Within PBE, Li2VSb in I4/mmm, #139 is found to have a magnetization M of 0.00 μB/atom.

SmB3O6 in C2, #5 was studied in r2SCAN, where its mass density equals 4.20 g/cc.

K3Mn2SbO6 in C2/m was studied in r2SCAN+U, where its mass density equals 4.46 g/cc.

Within r2SCAN, Rb2KInF6 in I4/m is found to have a mass density of 3.90 g/cc, a decomposition energy ΔEd (compound minus competing phases) of -12 meV/atom and an energy of cohesion of 4.00 eV per atom.

Au2In2Sn in P63/mmc was studied in r2SCAN, where its bulk elastic modulus equals 76 GPa.

GdMgAg2 in Fm-3m, #225 was studied in PBE, where its formation energy equals -0.30 eV per atom.

Within r2SCAN+rVV10, CuScWCl7 in P-1, #2 is found to have a mass density of 4.01 g/cc, a decomposition energy ΔEd (compound minus competing phases) of 35 meV/atom and an energy of cohesion of 4.12 eV per atom.

Within r2SCAN, Ba2NiIrO6 in R-3m, #166 is found to have a magnetization M of 0.20 μB/atom.

CaZnOS in P6_3mc, #186 was studied in PBE, where its mass density equals 3.60 g/cc, its decomposition energy ΔEd (compound minus competing phases) equals 8 meV/atom and its energy of cohesion equals 4.18 eV per atom. In the lab, it shows a density of 3.66 g/cm³ (hexagonal, calculated from lattice parameters).

Within PBE, MgMnGe in P4/nmm, #129 is found to have a V/N of 19.3 Å3/atom. Measurements on it find a volume of 17.14 Å³/atom (diffraction).

CaFe5As3 in P2_1/m, #11 was studied in r2SCAN, where its formation energy equals -0.32 eV per atom.

Ir3Sn3Si4 in Im-3m was studied in PBE, where its mass density equals 9.84 g/cc, its energy of cohesion equals 5.31 eV per atom and its electronic DOS g(EF) equals 0.26 per eV per atom.

Within r2SCAN, Th6CuGe2 in I4/mcm is found to have a formation energy of -0.41 eV per atom.

Within r2SCAN, Eu3S2F4 in I4/mmm, #139 is found to have a magnetization M of 2.11 μB/atom.

Within PBE, Li4(BF4)3F in R3, #146 is found to have a modulus of rigidity (G) of 9.4 GPa and an E of 23 GPa.

Mg2NiRu3Sn2 in P-4m2, #115 was studied in r2SCAN, where its V/N equals 15.2 Å3/atom.

Within HSE06, CsCdI3 in R-3m, #166 is found to have a calculated energy gap of 1.60 eV.

Within HSE06, Na2CdSe2 in C2/c, #15 is found to have a formation energy of -1.00 eV per atom.

La3C14 in C2/m, #12 was studied in r2SCAN, where its formation energy equals -0.19 eV per atom.

Within HSE06, In2TiCl6 in Fm-3m, #225 is found to have a calculated energy gap of 2.13 eV.

Within r2SCAN, ScPO4 in P6_422, #181 is found to have a calculated energy gap of 4.60 eV. As measured, ScPO4 (I41/amd) has a band gap of 7.2 eV.

SrTa2O6 in P4/mmm was studied in PBEsol, where its magnetization M equals 0.00 μB/atom.

Within HSE06, ordered AgInTe1.5S0.5 in C2, #5 is found to have a calculated energy gap of 1.06 eV.

Within HSE06, Li2ThP2 in P-3m1, #164 is found to have a calculated smallest direct gap of 1.95 eV.